Computed values

WTi3CN3 in No. 156, [11-20] axis strained uniaxially by +1% / DFT-PBEsol / calculated band gap 0.00 eV
WC-type VC, +2% (0001) biaxial strain, out-of-plane dimension fixed / DFT-PBEsol (remark: without LO-TO splitting) / highest-frequency Γ mode without LO–TO splitting 497 cm^-1
WPdGe in No. 189 / PET-OMAD-S (machine-learned potential) / compression modulus 228 GPa
IrMoO5 in No. 38, (001)-plane biaxial strain: +1.2% / MACE-MPA-0 (machine-learned potential) / strain energy 4.831 meV/atom / average in-plane stress (tensile positive) 4.609 GPa
GdNi9Ge4 in No. 140 / PBE+U / a-axis length 7.931 Å / c-axis length 11.74 Å
cubic Laves phase LuAl2 in Fd-3m, on the lattice of ScAl2 / PET-OMat-S (machine-learned potential) / lowest zone-centre optic mode frequency (negative when imaginary) 120.2 cm^-1
Re3Fe3Ni2 in Amm2 / MACE-MPA-0 (machine-learned potential) (remark: without LO-TO splitting) / highest-frequency Γ mode without LO–TO splitting 231 cm^-1
Ga2AlSb3 in No. 119 / DFT-PBEsol / ΔHf -0.12 eV/atom
KBiO2 in No. 166, at 2.5 GPa / DFT-r2SCAN / calculated band gap 1.21 eV
HfZrNb4N6 in No. 12 / PW91 / ΔHf -1.50 eV/atom
Co4B3 in No. 15, (100)-plane biaxial strain: -1.5% / DFT-PBE / magnetization M 0.17 Bohr magnetons per atom
W2Ti2Se7Te in P3m1 / rev-vdW-DF2 / ρ_calc 7.269 g/cm3 / mean nearest-neighbor separation 2.574 Å / a-axis length 3.412 Å / c-axis length 25.92 Å / mean Ti-site bond distance (CN = 6) 2.559 Å
K2PdCl4 in P4/mmm / WC (remark: doubtful: it includes the strain energy of another functional's geometry) / ΔHf -1.42 eV/atom; vs measured: formation enthalpy = -1095 kJ/mol (298.15 K)
Hg7S6Se in No. 44 / PET-OMat-S (machine-learned potential) / ΔHf -0.13 eV/atom
Sm3FeAlS7 in No. 173 / DFT-PBE / mean atomic volume 21.3 A^3/atom
Al3GaO6 in No. 155, R32 chemical order, 46% hetero-pairs / DFT-PBEsol (remark: doubtful: it includes the strain energy of another functional's geometry) / ΔHf -2.77 eV/atom
HfZr2NbO8 in No. 115, (110)-plane biaxial strain: +3% / DFT-PBEsol / εzz (z normal to the (110) plane) -1.494 %
MoReSTe3 in No. 156, at 2 GPa / DFT (LDA) / density of states within about 0.2 eV of the Fermi energy 0.557 states/eV per atom
H4CaMgO4 in No. 12 / PBE+D3(BJ) / ρ_calc 2.372 g/cm3 / mean nearest-neighbor separation 1.222 Å / a-axis length 10.98 Å / length of lattice vector b 3.355 Å / c-axis length 5.876 Å / conventional-cell β 121.1 °
BaSrTi2O6 in No. 160, (0001)-plane biaxial strain: -2% / PET-OMAD-S (machine-learned potential) / mean atomic volume 11.9 A^3/atom
Cd3S2Se in No. 156 / DFT-PBEsol / ΔHf -0.59 eV/atom
Ga4P2AsSb in P-42m / MACE-MPA-0+D3(BJ) (machine-learned potential) / elastic stiffness constant C44 50.90 GPa / Hill-averaged Poisson ratio 0.279 / Vickers hardness (empirical model) 5.791 GPa / polycrystalline longitudinal sound velocity 5.053 km s⁻¹ / polycrystalline transverse sound velocity 2.797 km s⁻¹ / Debye temperature from elastic constants 327.4 K
MgZn3O4 in No. 156, (0001)-plane biaxial strain: -1.6% / DFT-PBEsol / me* 0.20 m_0
BPO4 in No. 23, [100] axis strained uniaxially by +3% / PBE+D3(BJ) / mean atomic volume 12.3 A^3/atom; vs measured: unstrained BPO4 (P3121): volume = 9.48 Å³/atom (diffraction)